TaNbAl6 (C2/m)
functional: MACE-MPA-0 (machine-learned potential)
shear modulus (Hill average): 116.4 GPa
Young's modulus (Hill average): 281.3 GPa
Poisson's ratio (Hill average): 0.208
longitudinal speed of sound in a polycrystal: 7.321 km/s
transverse speed of sound in a polycrystal: 4.444 km/s
elastic Debye temperature: 588.3 K

cadmium telluride, at 2 gigapascals
functional: PBE
volume: 34.2 Å³/atom
expt.: CdTe (F-43m) at ambient pressure: volume = 34.01 Å³/atom (diffraction)

full-Heusler Fe2SnTi, (001)-plane biaxial strain: -1.5%
functional: PBE
theoretical band gap: 0.00 eV

ordered Sr0.875Ca0.125TiO3 (Pm-3m, cubic)
functional: PBE
lattice constant a: 7.869 Å
density: 4.841 g/cm³
mean distance to the nearest neighbour: 2.128 Å
shortest distance from Sr to its first shell of neighbours: 2.773 Å
longest distance from Sr to its first shell of neighbours: 2.803 Å

IrCoNi2Si4 (iridium cobalt nickel silicide) (Pm, monoclinic), (001)-plane biaxial strain: -2.4%
functional: PBEsol
longest distance from Si to its first shell of neighbours: 2.641 Å
strain normal to the (001) plane: 2.482 %

pyrochlore lead pyrotantalate (Fd-3m, cubic), at 3 gigapascals
functional: AM05
theoretical band gap: 1.55 eV

CuPt-ordered InAs0.5Sb0.5
functional: LDA
formation energy: -0.13 eV/atom

intermetallic Pd2Ga (P-62m, hexagonal)
functional: PET-OMat-S (machine-learned potential)
remark: without LO-TO splitting
highest zone-center phonon: 215 cm-1

ordered Al0.5Ga0.5P0.5Sb0.5 (Pm, monoclinic)
functional: LDA
volume: 23.7 Å³/atom

ordered Zr0.5Ti0.5O2 (P-4m2, tetragonal), at 10 gigapascals
functional: rigid-ion Morse (force field)
volume: 10.4 Å³/atom

Cu2Cr3NbO8 (copper chromium niobium oxide) (P63mc, hexagonal)
functional: r²SCAN
largest spin moment on one atom: 2.920 μB

CGeSi2 (R3m, rhombohedral), uniaxial strain ε = -3% along [0001]
functional: PBE
lattice constant a: 3.484 Å
lattice constant c: 17.45 Å
density: 3.824 g/cm³
mean distance to the nearest neighbour: 2.035 Å
shortest distance from Ge to its first shell of neighbours: 2.274 Å
longest distance from Ge to its first shell of neighbours: 2.350 Å